DFT results

crystal  space group  case  method  remark  result  expt.
Hg2Mg3S4Se  R3m  +3% shear strain between [11-20] and [0001]  SCAN  -  calculated band gap 0.79 eV  -
HfNi4Hg  F-43m, no. 216  -  DFT (PBEsol)  -  Poisson's ratio (Hill average) 0.311; longitudinal speed of sound in a polycrystal 4.883 km/s; transverse speed of sound in a polycrystal 2.556 km/s; elastic Debye temperature 361.8 K  -
TiSnS2Se2  P-3m1, no. 164  -  r2SCAN-L  -  calculated band gap 0.00 eV  -
W4Ag  I4/m  -  rev-vdW-DF2  doubtful: it includes the strain energy of another functional's geometry  energy of formation 0.49 eV per atom  -
ScInPbI6  P312  -  WC  -  mean electron mass 1.83 electron masses  -
PdPbS  Pca21  -  r2SCAN meta-GGA  -  volume 20.8 Å³ per atom  -
Nb3GaC2  P63/mmc, no. 194  -  SevenNet-0 (machine-learned potential)  without LO-TO splitting  top optical phonon 579 cm⁻¹  -
HgTiPt6  P4/mmm, no. 123  -  PET-OMat-S (machine-learned potential)  -  energy of formation -0.47 eV per atom  -
TaNi4  R-3m, no. 166  -  r2SCAN meta-GGA  -  density 11.22 g/cm³; mean distance to the nearest neighbour 2.491 Å; lattice constant a 2.632 Å; lattice constant c 30.79 Å; mean distance from the Ta site to its 12 nearest neighbours 2.664 Å  -
CoNi3Si4  R3, no. 146  +1% equibiaxial strain in (11-20)  DFT (PBEsol)  -  density of states within about 0.2 eV of the Fermi level 0.288 states/eV per atom; energy relative to the unstrained cell 2.216 meV/atom; mean in-plane stress, positive in tension 3.142 GPa  -
Sn3HfO8  C222, no. 21  -  HSE06 hybrid DFT  -  density 6.696 g/cm³; mean distance to the nearest neighbour 2.049 Å; lattice constant a 5.622 Å; lattice constant b 10.40 Å; lattice constant c 5.623 Å; mean distance from the Hf site to its 6 nearest neighbours 2.078 Å  -
Pb4Sn3S6Se  Cm  at 1 GPa  SevenNet-0 (machine-learned potential)  -  volume 26.2 Å³ per atom  -
AlGaPbBr6  R3, no. 146  +0.5% strain applied along the [11-20] axis  SevenNet-0+D3(BJ) (machine-learned potential)  -  volume 32.8 Å³ per atom  -
HfTaSi  P-62m  -  DFT (PBEsol)  -  volume 17.2 Å³ per atom  -
YPtMn  Pmma, no. 51  -  DFT (PBEsol)  not the ground state  net moment 0.54 μB per atom  -
C4H8CuN2O4  P21/c, no. 14  6 GPa  PBEsol+SOC  -  largest spin moment on one atom 0.578 μB; largest orbital moment on one atom, in size 0.047 μB  -
YPd5Al2  I4/mmm, no. 139  20 GPa  r2SCAN meta-GGA  -  lattice constant a 3.977 Å; lattice constant c 14.35 Å; density 9.880 g/cm³; mean distance to the nearest neighbour 2.571 Å; shortest distance from Al to its first shell of neighbours 2.491 Å; longest distance from Al to its first shell of neighbours 2.813 Å  YPd5Al2 (tetragonal ZrNi2Al5-type, I4/mmm) at ambient pressure: a = 4.121, c = 14.822 Å (powder, X-ray diffraction)
CsIrF6  R-3m, no. 166  +0.75% strain applied along the [0001] axis  vdW-DF-C09  -  net moment 0.25 μB per atom  -
C22H25Br2NO2S2Ge  P-1, no. 2  -  DFT (PBEsol)  doubtful: it includes the strain energy of another functional's geometry  energy of formation -0.10 eV per atom  -
Pb3Cd2Se5  R-3m, no. 166  -  HSE06 hybrid DFT  -  density 7.736 g/cm³; mean distance to the nearest neighbour 2.950 Å; lattice constant a 4.227 Å; lattice constant c 51.66 Å; mean distance from the Se site to its 6 nearest neighbours 2.990 Å  -
C14N2H6SeS  P1, no. 1  -  rVV10  -  volume 11.3 Å³ per atom  -
MgV5O12  C2, no. 5  -2% strain applied along the [100] axis  r2SCAN+rVV10  -  net moment 0.17 μB per atom  -
Ag4S3  I41/amd  -  HSE06 hybrid DFT  -  calculated band gap 0.00 eV  -
Pd2TeSeO6  Cm, no. 8  -1% strain applied along the [010] axis  rVV10  -  longest distance from Se to its first shell of neighbours 1.877 Å; mean transverse strain 0.273 %  -
NaInHfF6  P312  -  DFT (PBEsol)  -  static permittivity 10.4  -
Au2GeSe3  Cmc21, no. 36  +0.75% equibiaxial strain in (100)  DFT-LDA  -  calculated smallest direct gap 1.163 eV  -
GeBi2Sb2Te7  P-3m1, no. 164  -  rVV10  -  lowest optical phonon at the zone centre (negative if imaginary) -25.13 cm⁻¹  -
Cs2CuMnI5Cl  Fmm2  spins parallel  BEEF-vdW  -  net moment 0.40 μB per atom  -
FePdNi3  Cmcm, no. 63  -  PET-OMat-S (machine-learned potential)  without LO-TO splitting  top optical phonon 261 cm⁻¹  -
zinc germanium arsenide (ZnGeAs2)  Fdd2, no. 43  -  r2SCAN meta-GGA  -  lattice constant a 8.024 Å; lattice constant b 8.027 Å; lattice constant c 11.20 Å; density 5.299 g/cm³; mean distance to the nearest neighbour 2.445 Å  ZnGeAs2 (chalcopyrite, I-42d): density 5.327 g/cm³ (X-ray)
C7H6As2  P21, no. 4  -  HSE06+D3  -  calculated smallest direct gap 2.648 eV  -
C10H6Tl2F4N4  C2/m, no. 12  -  PBEsol+D3(BJ)  doubtful  hole mass (harmonic mean over directions) 2.430 m_e  -